rock salt indium(III) phosphide (Fm3̄m) | DFT-r2SCAN | atomic volume 20.7 Å^3/atom; vs measured: InP (F-43m): volume = 25.27 Å³/atom (diffraction)
NbAlC₂ (P4/mmm) | MACE-MPA-0 (machine-learned potential) | atomic volume 11.0 Å^3/atom
Pd₂ZrMg (P6₃/mmc) | vdW-DF-cx | atomic volume 17.6 Å^3/atom
Al₄In₂P₃Sb₃ (P4̄m2) | PET-MAD-S 1.6+D3(BJ) (machine-learned potential) | atomic volume 26.0 Å^3/atom
ordered Ba₀.₅Ca₀.₅Te (P4/mmm) | TPSSh | atomic volume 38.8 Å^3/atom
SrHg2InBi (C2/m), +1% biaxial strain in the (010) plane | BEEF-vdW | atomic volume 32.4 Å^3/atom
C₁₆H₁₀HgN₄S₄ (C2) | HSE06+D3 | atomic volume 12.9 Å^3/atom; vs measured: volume = 12.51 Å³/atom (105 K, diffraction)
Ti₂SrPbO₆ (P4/mmm), at 6 GPa | LAK | atomic volume 12.1 Å^3/atom
Co₂Cr (Cmcm), -1% biaxial strain in the (001) plane | PET-OMat-S (machine-learned potential) | atomic volume 10.5 Å^3/atom
Au₃Mo (I4/mmm) | SevenNet-0 (machine-learned potential) | atomic volume 17.4 Å^3/atom
carbon disulphide (Pa3̄) | rev-vdW-DF2 | atomic volume 26.0 Å^3/atom
Mg2AgGaTe3Se (Cc) | DFT-HSE06 | atomic volume 30.6 Å^3/atom
WMoTa₂Si₂C₆ (Cm) | HISS | atomic volume 12.1 Å^3/atom
Na₂H₄ScO₄Cl (P4/nmm) | MACE-MPA-0+D3(BJ) (machine-learned potential) | atomic volume 13.3 Å^3/atom
Al₂GaIn₅N₂P₆ (Cm) | MACE-MPA-0 (machine-learned potential) | atomic volume 21.5 Å^3/atom
beta1-potassium hexafluorouranate(IV) | PET-OMat-S (machine-learned potential) | atomic volume 16.1 Å^3/atom; vs measured: volume = 15.49 Å³/atom (diffraction)
Sn₆AuCu₃ (R3̄m) | PET-OMat-S (machine-learned potential) | atomic volume 22.2 Å^3/atom
Bi₂LaLi₂Ag (P3̄m1) | PET-OMAD-S (machine-learned potential) | atomic volume 23.5 Å^3/atom
ordered Mo₀.₅W₀.₅Si₂ (P4/nmm) | DFT-PBEsol | atomic volume 13.3 Å^3/atom
Al₅Pt₄Ni (P3m1) | DFT-PBEsol | atomic volume 14.6 Å^3/atom
diiron nitride (P3̄m1) | DFT-PBEsol | atomic volume 9.2 Å^3/atom; vs measured: Fe2N (P-31m): volume = 9.75 Å³/atom (diffraction)
L12 Cu₃Pd (Pm3̄m), +1.5% uniaxial strain along [110] | PET-OMat-S (machine-learned potential) | atomic volume 12.8 Å^3/atom; vs measured: unstrained Cu3Pd (Pm-3m): volume = 12.56 Å³/atom (diffraction)
Al₄V (Im3̄m) | mBEEF | atomic volume 19.6 Å^3/atom
GaIn₅Sb₅As (P3m1) | vdW-DF-cx | atomic volume 33.3 Å^3/atom